{"formula": "CuAgCoBr4", "sg": "I-4", "case": "+3% uniaxial strain along [110]", "xc": "CHGNet 0.3.0 (machine-learned potential)", "volume per atom [Å³/atom]": 28.9}
{"formula": "Ti3ZnIn2", "sg": "P4/mmm", "xc": "HSE06 hybrid DFT", "electronic density of states near the Fermi level (within about 0.4 eV) [states/eV per atom]": 0.630}
{"formula": "CaPd3B", "sg": "P4mm", "case": "+1.5% shear strain between [001] and [110]", "xc": "PET-OMat-S (machine-learned potential)", "remark": "without LO-TO splitting", "top zone-centre optical mode [cm-1]": 471}
{"formula": "ordered Cs0.5K0.5NaSe", "sg": "P4mm", "case": "on the lattice of CsKNa2S2", "xc": "HSE06 hybrid DFT", "calculated band gap [eV]": 3.23}
{"formula": "VPd7", "sg": "I4/mmm", "xc": "HISS", "calculated band gap [eV]": 0.00}
{"formula": "Ca3Cu2", "sg": "Immm", "xc": "HISS", "remark": "doubtful: it relaxed to a cell whose proportions differ from the given one's by over 8%", "electronic density of states near the Fermi level (within about 0.2 eV) [states/eV per atom]": 0.597}
{"formula": "Mg2PdO4", "sg": "Cmmm", "xc": "DFT (PBEsol)", "calculated direct gap Eg,dir [eV]": 1.607}
{"formula": "Fr3CsPt2H4", "sg": "Amm2", "case": "-1.5% biaxial strain in the (100) plane", "xc": "HSE06 hybrid DFT", "calculated direct gap Eg,dir [eV]": 2.084}
{"formula": "BaZnO2", "sg": "Cmcm", "case": "+2% biaxial strain in the (010) plane", "xc": "rigid-ion Morse (force field)", "volume per atom [Å³/atom]": 15.8, "experiment": "unstrained BaZnO2 (P3121): volume 16.84 Å³/atom (diffraction)"}
{"formula": "LaScIn2O6", "sg": "R-3", "xc": "HSE06 hybrid DFT", "calculated band gap [eV]": 4.40}
{"formula": "ordered Ba0.25Sr0.5Ca0.25Se", "sg": "P2/m", "case": "-1% uniaxial strain along [100]", "xc": "DFT (PBEsol)", "volume per atom [Å³/atom]": 29.9}
{"formula": "Ba2Sc2O5", "sg": "P4/mmm", "xc": "DFT-LDA", "volume per atom [Å³/atom]": 15.0}
{"formula": "MgAu2Zn", "sg": "P4/mmm", "xc": "HISS+SOC", "electronic density of states near the Fermi level (within about 0.2 eV) [states/eV per atom]": 0.199}
{"formula": "In2B2PSb3", "sg": "P3m1", "xc": "HSE06 hybrid DFT", "electronic density of states near the Fermi level (within about 0.2 eV) [states/eV per atom]": 0.121}
{"formula": "MgIn2ZrN4", "sg": "I-42m", "xc": "PET-OMat-S (machine-learned potential)", "bulk modulus K [GPa]": 120}
{"formula": "ordered Si0.5Ge0.5O2", "sg": "Cm", "xc": "HSE06 hybrid DFT", "maximum zone-centre phonon frequency ω_max of the modelled cell [cm-1]": 1113, "ΔE_mix vs. I-4 SiO2 and I-4 GeO2 [meV/atom]": 8.891}
{"formula": "Pd2CuSn4", "sg": "R-3m", "xc": "DFT (PBEsol)", "remark": "without LO-TO splitting", "top zone-centre optical mode [cm-1]": 223}
{"formula": "SrAlGaSe4", "sg": "Ama2", "xc": "r2SCAN meta-GGA", "calculated direct gap Eg,dir [eV]": 2.924}
{"formula": "MnCoZn4", "sg": "P4/mmm", "xc": "SevenNet-l3i5 (machine-learned potential)", "remark": "doubtful: it relaxed to a cell whose proportions differ from the given one's by over 8%", "polycrystalline shear modulus in the Voigt-Reuss-Hill approximation [GPa]": 17.00, "Young's modulus (Voigt–Reuss–Hill average) [GPa]": 48.27, "C11 [GPa]": 154.6, "C12 [GPa]": 67.74, "C13 [GPa]": 88.20, "C33 [GPa]": 113.5}
{"formula": "BaZnOSe", "sg": "P3m1", "xc": "r2SCAN meta-GGA", "theoretical density [g/cm³]": 5.386, "average nearest-neighbor distance [Å]": 2.216, "a-axis lattice constant [Å]": 4.148, "unit-cell edge length c [Å]": 6.159, "mean bond length between the Se site and its 3 nearest neighbours [Å]": 2.550}
{"formula": "ZnScTlSSe3", "sg": "P1", "xc": "DFT-LDA", "volume per atom [Å³/atom]": 25.2}
{"formula": "CaSeO4", "sg": "I41/amd", "xc": "r2SCAN meta-GGA", "ΔHf [eV/atom]": -1.82, "experiment": "CaSeO4 (phase not stated): formation enthalpy -265.25 kcal/mol, or -1.9171 eV/atom (298 K)"}
{"formula": "ordered BaSe0.25Te0.75", "sg": "Cmmm", "xc": "PET-MAD-S 1.6 (machine-learned potential)", "lowest zone-center optical phonon frequency (negative if imaginary) [cm-1]": 43.72, "average κL at 300 K [W/m-K]": 4.125, "mean phonon thermal conductivity κph at 300 K, excluding phonon-isotope scattering [W/m-K]": 4.173}
{"formula": "SnSi5C6", "sg": "Pmm2", "xc": "r2SCAN meta-GGA", "a-axis lattice constant [Å]": 3.153, "unit-cell parameter b [Å]": 9.505, "unit-cell edge length c [Å]": 4.466, "theoretical density [g/cm³]": 4.110, "average nearest-neighbor distance [Å]": 1.904}
{"formula": "KCdP", "sg": "P63/mmc", "xc": "r²SCAN+rVV10+SOC", "volume per atom [Å³/atom]": 27.0}
{"formula": "Sn2Se2S", "sg": "Pm", "xc": "r²SCAN+rVV10", "volume per atom [Å³/atom]": 25.1}
{"formula": "Sc2IrAg", "sg": "P4/mmm", "xc": "DFT (PBEsol)", "directionally averaged resistivity–mean free path product [10⁻¹⁶ Ω m²]": 12.03, "basal-plane resistivity scaling figure of merit (ρ0λ) [10⁻¹⁶ Ω m²]": 14.00, "(ρλ)_c [10⁻¹⁶ Ω m²]": 9.381, "ν (Hill average)": 0.356, "polycrystalline longitudinal sound velocity [km s⁻¹]": 4.301, "polycrystalline shear wave velocity [km s⁻¹]": 2.034}
{"formula": "Ba3S2Se", "sg": "P-3m1", "case": "on the lattice of Pb3S2Se", "xc": "TASK", "calculated band gap [eV]": 2.91}
{"formula": "ordered Cd0.25Hg0.25Zn0.5Se", "sg": "P-42m", "xc": "PBEsol+D3(BJ)", "ΔHf [eV/atom]": -0.45}
{"formula": "BaSr2Tl3S3Cl3", "sg": "Cm", "xc": "SCAN", "electron band mass [m_0]": 0.36}
{"formula": "face-centered tetragonal In", "xc": "DFT (PBEsol)", "basal-plane resistivity scaling figure of merit (ρ0λ) [10⁻¹⁶ Ω m²]": 7.308, "(ρλ)_c [10⁻¹⁶ Ω m²]": 6.844}
{"formula": "ordered Rb0.5Na0.5LiSe", "sg": "P4mm", "xc": "PET-OMat-S (machine-learned potential)", "volume per atom [Å³/atom]": 25.4}